Computed values

[optB88-vdW] Sc4TiSe3 in Cmmm (remark: not the ground state): net magnetic moment = 0.38 μB/atom
[SG4] Au₆In₂Sb in C2/m: density of states within about 0.2 eV of the Fermi level = 0.344 states/eV per atom
[HSE06 hybrid DFT] MnMoS4Cl in P4/nmm: largest spin moment on one atom = 3.950 μB
[rVV10] Fe₇Ni₂ in P3̄m1, (0001) plane strained biaxially by +1.2%: calculated band gap = 0.00 eV
[r2SCAN meta-GGA] paramontroseite vanadium dioxide in Pnma, (010) plane strained biaxially by -0.8%: net magnetic moment = 0.33 μB/atom
[HSE06 hybrid DFT] RuGe in P63/mmc, started as wurtzite: calculated band gap = 0.00 eV; vs lab value: RuGe (B20 cubic, P213): band gap = 0.15 eV (ceramic, electrical resistivity)
[AM05] Cu₂CoGaSe₄ in Fmm2, parallel magnetic moments: density of states within about 0.4 eV of the Fermi level = 0.596 states/eV per atom, spin polarisation near the Fermi level = -15.03 %, largest spin moment on one atom = 1.947 μB
[HSE06 hybrid DFT] HfPd₂Se₆ in C2/m, (010) plane strained biaxially by +1%: calculated smallest direct gap = 1.086 eV
[GGA-PBEsol] VCu₆In in P4/mmm (remark: not the ground state): bulk modulus = 145 GPa
[PET-OMat-S (machine-learned potential)] Mg₂ScN in R3̄m: elastic constant C44 = 17.28 GPa, Poisson's ratio (Hill average) = 0.300, longitudinal speed of sound in a polycrystal = 6.229 km/s, transverse speed of sound in a polycrystal = 3.328 km/s, elastic Debye temperature = 423.8 K
[r2SCAN meta-GGA] SnGe₄Pb₇ in P3m1: formation energy = 0.25 eV/atom
[r2SCAN meta-GGA] MnCoCd₂ in P4/mmm: net magnetic moment = 1.42 μB/atom
[v2-sregTM] Mn₅Ni in Amm2: density of states within about 0.2 eV of the Fermi level = 1.310 states/eV per atom
[r2SCAN+D3(BJ)] C₁₆H₁₀HgN₄O₂ in P1̄, P = 4.5 GPa: lattice constant a = 4.433 Å, lattice constant b = 6.729 Å, lattice constant c = 10.59 Å, density = 2.848 g/cm³, mean distance to the nearest neighbour = 1.193 Å, shortest distance from C to its first shell of neighbours = 1.078 Å; vs lab value: C16H10HgN4O2 (P-1): a = 4.555, b = 7.537, c = 10.635 Å (single crystal, 85 K, single-crystal X-ray diffraction, on the paper's own axes)
[r2SCAN-L] NbCo₂ in P6₃/mmc, (0001) plane strained biaxially by +1.6%: density of states within about 0.4 eV of the Fermi level = 1.430 states/eV per atom, spin polarisation near the Fermi level = -10.76 %, largest spin moment on one atom = 1.245 μB
[EAM (force field)] C15 ZrCo₂, (001) plane strained biaxially by +1%: lowest optical phonon at the zone centre (negative if imaginary) = 97.88 cm⁻¹